Calculated properties

cubic CaCdCu4 [No. 216]
functional: PBEsol
mean atomic volume: 15 Å3/atom

Rb3K3TeS2Se3 [R3]
functional: PBEsol
mean atomic volume: 36 Å3/atom

Nb2Ni2SiGe [Imma]
functional: r²SCAN
mean atomic volume: 14 Å3/atom

trigonal Ga3NPSb [No. 156], at 2 GPa
functional: HSEsol
mean atomic volume: 19 Å3/atom

trigonal Hg3Mg3S5Te [No. 156]
functional: r2SCAN+SOC
mean atomic volume: 26 Å3/atom

orthorhombic As4GaIn3 [No. 31]
functional: HSE06
mean atomic volume: 27 Å3/atom

SrCuSeF [P4/nmm]
functional: PBEsol
mean atomic volume: 18 Å3/atom
measured: volume = 18.25 Å³/atom (diffraction)

Ge3SnC4 [P-6m2]
functional: GFN1-xTB (tight binding)
mean atomic volume: 18 Å3/atom

cubic F6GaLiNa2 [No. 225]
functional: r²SCAN
mean atomic volume: 11 Å3/atom

hexagonal KNaTe [No. 189]
functional: HSE06
mean atomic volume: 34 Å3/atom
measured: KNaTe (Pnma): volume = 33.78 Å³/atom (diffraction)

orthorhombic O5VW [No. 38]
functional: MACE-MPA-0 (machine-learned potential)
mean atomic volume: 13 Å3/atom

Ag3SO4F [P-43m], -2% uniaxial strain along [110]
functional: r2SCAN+D4
mean atomic volume: 14 Å3/atom

cubic Bi2Pt [No. 225]
functional: PET-OMAD-S (machine-learned potential)
mean atomic volume: 26 Å3/atom
measured: Bi2Pt (Pa-3): volume = 25.08 Å³/atom (diffraction)

tetragonal Ag2RuSc2 [No. 139]
functional: r²SCAN
mean atomic volume: 18 Å3/atom

orthorhombic Cu2STe [No. 36]
functional: AM05
mean atomic volume: 20 Å3/atom

IrPd5As [P4/mmm]
functional: SevenNet-0 (machine-learned potential)
mean atomic volume: 16 Å3/atom

monoclinic C4Nb2TiW [No. 8]
functional: r2SCAN+SOC
mean atomic volume: 11 Å3/atom

hexagonal Si5Sr3 [No. 189]
functional: r2SCAN+D3(BJ)
mean atomic volume: 25 Å3/atom

Sr3Al2O6 [I4/mmm], at 6 GPa
functional: BLYP
mean atomic volume: 13 Å3/atom

hexagonal I2Sr [No. 189]
functional: PET-MAD-S 1.6 (machine-learned potential)
mean atomic volume: 38 Å3/atom
measured: I2Sr (Pbca): volume = 41.18 Å³/atom (diffraction)

InAl3N4 [Pmm2]
functional: PET-OMAD-S+D3(BJ) (machine-learned potential)
mean atomic volume: 11 Å3/atom

A15 SnZr3
functional: LAK
mean atomic volume: 23 Å3/atom
measured: volume = 22.31 Å³/atom (diffraction)

monoclinic Ag2CdSSe3Si [No. 8]
functional: r²SCAN
mean atomic volume: 25 Å3/atom

cubic CLu3Tl [No. 221]
functional: PET-OMAD-S (machine-learned potential)
mean atomic volume: 21 Å3/atom